{"compound": "La2Cu2AlInGa4", "space_group": "Pmm2", "system": "+1.5% biaxial strain in the (100) plane", "method": "mBEEF", "remark": "doubtful: the cell isn't fully relaxed", "mean atomic volume [Å3/atom]": 20.1}
{"compound": "Zr2CoNiSi2", "space_group": "C2/m, No. 12", "method": "HSE12s", "mean atomic volume [Å3/atom]": 14.6}
{"compound": "BaMgAu", "space_group": "P4/nmm, No. 129", "method": "mBEEF", "mean atomic volume [Å3/atom]": 32.2}
{"compound": "pyrochlore Lu2Pt2O7", "system": "(111) biaxial strain, ε = -3.6%", "method": "r²SCAN", "mean atomic volume [Å3/atom]": 11.2}
{"compound": "alpha-O", "method": "HSE06+D3", "mean atomic volume [Å3/atom]": 18.9}
{"compound": "Ag2CeN2", "space_group": "P-3m1, No. 164", "method": "r²SCAN-L", "mean atomic volume [Å3/atom]": 15.3}
{"compound": "Pb3O4", "space_group": "Pbam, No. 55", "system": "(001) biaxial strain, ε = +0.5%", "method": "r²SCAN", "mean atomic volume [Å3/atom]": 17.2, "measured": "unstrained Pb3O4 (P42/mbc): volume = 18.20 Å³/atom (293 K, diffraction)"}
{"compound": "HfTi2Ga4", "space_group": "Immm, No. 71", "system": "under 16 GPa", "method": "HSE", "mean atomic volume [Å3/atom]": 14.8}
{"compound": "RbBiCl6", "space_group": "R-3m", "method": "PET-OMat-S (machine-learned potential)", "mean atomic volume [Å3/atom]": 36.3}
{"compound": "WPt4Ni3", "space_group": "I4/mmm, No. 139", "method": "r²SCAN", "mean atomic volume [Å3/atom]": 13.6}
{"compound": "MnHg3Se4", "space_group": "P-43m, No. 215", "system": "AFM, alternating (001) planes", "method": "GGA-PBEsol", "mean atomic volume [Å3/atom]": 27.5}
{"compound": "Cs2RbAsF6", "space_group": "Fm-3m", "method": "HSE", "mean atomic volume [Å3/atom]": 21.4}
{"compound": "ZnPd2In", "space_group": "P4/mmm, No. 123", "method": "vdW-DF-cx", "mean atomic volume [Å3/atom]": 15.6}
{"compound": "C9H3BCl4F2N2", "space_group": "P-1", "system": "at 3 GPa", "method": "rVV10", "mean atomic volume [Å3/atom]": 11.6, "measured": "C9H3BCl4F2N2 (P-1) at ambient pressure: volume = 13.74 Å³/atom (90 K, diffraction)"}
{"compound": "Al4B3N3As4", "space_group": "R3m", "method": "GGA-PBEsol", "mean atomic volume [Å3/atom]": 13.0}
{"compound": "dimorphite (As4S3)", "space_group": "Pnma", "system": "-1% biaxial strain in the (001) plane", "method": "SevenNet-0+D3(BJ) (machine-learned potential)", "remark": "doubtful: it relaxed to a cell whose proportions differ from the given one's by over 8%", "mean atomic volume [Å3/atom]": 24.0, "measured": "unstrained As4S3 (Pnma): volume = 26.08 Å³/atom (diffraction)"}
{"compound": "CdCr2VO6", "space_group": "R3, No. 146", "system": "ordered, space group R3, 38% unlike pairs", "method": "GGA-PBEsol", "mean atomic volume [Å3/atom]": 10.2}
{"compound": "Pd2Li13", "space_group": "P-1, No. 2", "method": "r²SCAN", "mean atomic volume [Å3/atom]": 17.4}
{"compound": "Sr2CoGe", "space_group": "R3m, No. 160", "system": "+1% [0001] uniaxial strain", "method": "SG4", "mean atomic volume [Å3/atom]": 30.2}
{"compound": "Fe8Mn3Pt2Ni3", "space_group": "Amm2, No. 38", "method": "SevenNet-0 (machine-learned potential)", "remark": "doubtful: it relaxed to a cell whose proportions differ from the given one's by over 8%", "mean atomic volume [Å3/atom]": 11.8}
{"compound": "epsilon-Ni3N", "system": "-3% [11-20] uniaxial strain", "method": "r²SCAN", "mean atomic volume [Å3/atom]": 9.6}
{"compound": "La4Pd3Rh", "space_group": "P-1, No. 2", "system": "(001) biaxial strain, ε = +2%", "method": "HISS", "mean atomic volume [Å3/atom]": 25.9}
{"compound": "InSn3", "space_group": "I-42d", "method": "rMS-RPBEl", "mean atomic volume [Å3/atom]": 27.3}
{"compound": "HgPb4SSe4", "space_group": "R3m", "method": "r²SCAN", "mean atomic volume [Å3/atom]": 36.0}